Simulation summary

GaMg$_2$Pd$_2$ in Immm
functional: HSE
compression modulus: 88 GPa

AuHfLu$_2$ in P4/mmm
functional: HSE
compression modulus: 77 GPa

AsIn$_3$S$_4$Zn in P1
functional: HSE
compression modulus: 32 GPa

CaMg$_7$Se$_8$ in F$\bar{4}$3m
functional: GGA-PBEsol
compression modulus: 46 GPa

Ga3AlP3N in Pm
functional: GGA-PBEsol
compression modulus: 100 GPa

BIn$_3$N$_4$ in P$\bar{4}$3m
functional: HSE
compression modulus: 183 GPa

AgAsBa$_2$O$_6$ in I4/m
functional: SevenNet-l3i5 (machine-learned potential)
remark: doubtful: it relaxed to a cell whose proportions differ from the given one's by over 8%
compression modulus: 115 GPa

GeSnO4 in P2/c
functional: r²SCAN
compression modulus: 228 GPa

magnesium tungstate in Cmcm
functional: r²SCAN
compression modulus: 66 GPa
expt.: MgWO4 (P2/c): bulk modulus = 144 GPa (single crystal, high-pressure single-crystal diffraction of Macavei and Schulz)

η-N$_2$Ti$_3$ in R$\bar{3}$m
functional: HSE
compression modulus: 237 GPa

CuGa$_2$Ni$_2$RuTa$_2$ in C222
functional: PET-OMat-S (machine-learned potential)
compression modulus: 188 GPa

ordered Ba$_{0.5}$Ca$_{0.5}$TiO$_3$ in R3
functional: rigid-ion Morse (force field)
compression modulus: 123 GPa

C$_3$Ti$_2$W$_2$ in I4/mmm
functional: PET-OMat-S (machine-learned potential)
compression modulus: 233 GPa

Nb$_3$Ru in Pm$\bar{3}$n
functional: r²SCAN
compression modulus: 220 GPa

Rb4Al3GaSi2Ge2 in Imm2
functional: GGA-PBEsol
compression modulus: 32 GPa

ordered Y$_2$Se$_{0.5}$S$_{2.5}$ in Cm
functional: GGA-PBEsol
compression modulus: 50 GPa